We ran SCAN on Sn2Si3CGe4 (Imm2) and found that its density of states within about 0.2 eV of the Fermi level is 0.097 states/eV per atom.

We ran DFT-PBEsol on SnPbGe2 (tin lead germanide) (Pmm2) ((100)-plane biaxial strain: -1.6%) and found that its lattice constant a is 4.359 Å, its lattice constant b is 4.343 Å, its lattice constant c is 6.251 Å, its density is 6.612 g/cm³, its mean distance to the nearest neighbour is 2.607 Å and its shortest distance from Pb to its first shell of neighbours is 2.700 Å.

When ordered PbZr0.5Ti0.5O3 (P4/mmm) is calculated with DFT-PBEsol, the volume is 13.1 Å³ per atom.

When ordered MnS0.8Se0.2 (R3m) is calculated with DFT-PBEsol, the volume is 21.4 Å³ per atom.

When Al1 B1 N3 Sc1 (P3m1) is calculated with DFT-PBEsol (remark: without LO-TO splitting), the top optical phonon is 1037 cm⁻¹.

We ran PET-OMat-S (machine-learned potential) on ordered MgSn0.5Ge0.5N2 (Pc) and found that its bulk modulus is 128 GPa.

When La5YO9 (R3) is calculated with DFT-PBEsol, the volume is 15.5 Å³ per atom.

We ran DFT-r2SCAN on Ta3Al5 (Pmmm) and found that its density of states within about 0.2 eV of the Fermi level is 0.446 states/eV per atom.

When K2AgF4 (potassium silver fluoride) (C2/m) is calculated with rev-vdW-DF2 (remark: doubtful: it includes the strain energy of another functional's geometry), the energy of formation is -2.12 eV per atom.

When AuIn2Sb2 (P-1) (-0.75% biaxial strain in the (001) plane) is calculated with PET-OMAD-S (machine-learned potential), the volume is 24.4 Å³ per atom.

We ran DFT-HSE06 on zinc-blende SiGe (F-43m) (-2% uniaxial strain along [111]) and found that its calculated smallest direct gap is 2.476 eV.

When IrAl intermetallic (Pm-3m) (same cell size and shape as NiAl) is calculated with PET-OMat-S (machine-learned potential) (remark: without LO-TO splitting), the top optical phonon is 372 cm⁻¹.

When Ge is calculated with GFN1-xTB (tight binding), the density of states within about 0.2 eV of the Fermi level is 0.022 states/eV per atom, the shear modulus (Hill average) is 32.76 GPa, the Young's modulus (Hill average) is 84.93 GPa, the energy relative to the Pm-3m structure is -362.7 meV/atom, the Poisson's ratio (Hill average) is 0.296 and the Vickers hardness (empirical estimate) is 4.947 GPa. Experimentally, Ge (Fd-3m) has a shear modulus of 54.5 GPa (isotropic aggregate from single-crystal elastic data), a Young's modulus of 133 GPa (single crystal, 298 K, whisker, along its axis), a Poisson's ratio of 0.278 (cubic) and a microindentation hardness of 7.644 GPa.

We ran DFT-PBEsol on rock salt CdTe (remark: doubtful) and found that its mean distance to the nearest neighbour is 2.992 Å.

When K1 La1 S4 Si1 (P2_1/m) (-1.5% [100] uniaxial strain) is calculated with BLYP+D3(BJ), the calculated band gap is 2.75 eV.

When Fe2Co2Pt intermetallic (I4mm) is calculated with DFT-PBE, the density of states within about 0.2 eV of the Fermi level is 0.640 states/eV per atom, the spin polarisation near the Fermi level is -44.10 % and the largest spin moment on one atom is 2.846 μB.

When PtNi2CuAl2 intermetallic (P4mm) is calculated with WC, the density of states within about 0.2 eV of the Fermi level is 0.450 states/eV per atom.

When NaNbN2 (sodium niobium nitride) (R-3m) is calculated with DFT-r2SCAN, the lattice constant a is 3.125 Å, the lattice constant c is 16.85 Å, the density is 5.031 g/cm³, the mean distance to the nearest neighbour is 2.204 Å, the shortest distance from N to its first shell of neighbours is 2.109 Å and the longest distance from N to its first shell of neighbours is 2.109 Å. As measured, it has a = 3.144, c = 16.942 Å (single crystal, single-crystal diffraction).

When OsSe2 (osmium selenide) (Pa-3) ((001)-plane biaxial strain: -2.4%) is calculated with DFT-r2SCAN, the density of states within about 0.4 eV of the Fermi level is 0.060 states/eV per atom.

When VTiSi2 (vanadium titanium silicide) (Cmmm) is calculated with DFT-r2SCAN, the volume is 13.6 Å³ per atom.

When Li1 Sb1 Te2 (R-3m) is calculated with DFT-PBE, the energy of formation is -0.44 eV per atom.

We ran DFT-r2SCAN on BaPbZr2O6 (Fm-3m) and found that its calculated band gap is 3.44 eV.

When MoFeGa intermetallic (I4mm) (+1.2% [001] uniaxial strain) is calculated with AM05 (remark: doubtful), the volume is 12.8 Å³ per atom.

We ran MS2 on CuNiSe2 (copper nickel selenide) (P3m1) and found that its calculated band gap is 0.00 eV.

We ran r2SCAN+D3(BJ) on Bi2 Cl8 Hg3 S2 (C2/m) and found that its lattice constant a is 13.03 Å, its lattice constant b is 7.426 Å, its lattice constant c is 9.290 Å, its density is 5.681 g/cm³, its mean distance to the nearest neighbour is 2.588 Å and its β of the conventional cell is 117.2 °. As measured, Bi2 Cl8 Hg3 S2 (C2/m) has a = 12.938, b = 7.383, c = 9.261 Å (on the paper's own axes). As measured, Bi2 Cl8 Hg3 S2 (monoclinic) has a density of 5.744 g/cm³ (calculated from X-ray cell).

When Br2 Mn1 O2 Ti1 (Pmm2) is calculated with vdW-DF-cx, the largest spin moment on one atom is 4.255 μB.

When Ir3Co intermetallic (Cmmm) ((001)-plane biaxial strain: +0.75%) is calculated with DFT-PBEsol, the volume is 13.4 Å³ per atom.

When ordered Cd0.5Hg0.5Se0.5Te0.5 (P3m1) is calculated with SevenNet-0 (machine-learned potential), the energy of formation is -0.35 eV per atom.

When monoclinic LaTaO4 (P21/c) (+1% uniaxial strain along [010]) is calculated with DFT (LDA), the volume is 13.2 Å³ per atom. Measurements on unstrained LaTaO4 (P21/c) find a volume of 13.63 Å³/atom (diffraction).

When zinc-blende AlP (F-43m) (+1.6% uniaxial strain along [110]) is calculated with DFT-PBE, the mean electronic relative permittivity is 8.100 and the long-wavelength refractive index (mean over directions) is 2.846. In the lab, unstrained AlP (F-43m) shows an electronic permittivity of 7.54. In the lab, unstrained AlP (zincblende, F-43m) shows a refractive index of 3 (300 K).

We ran DFT (LDA) on C1 Pb1 Si1 Sn1 (P3m1) (at 8 gigapascals) and found that its volume is 17.5 Å³ per atom.

When Pt3Zn3SnSb (Pmm2) is calculated with DFT-r2SCAN (remark: doubtful: it includes the strain energy of another functional's geometry), the energy of formation is -0.23 eV per atom.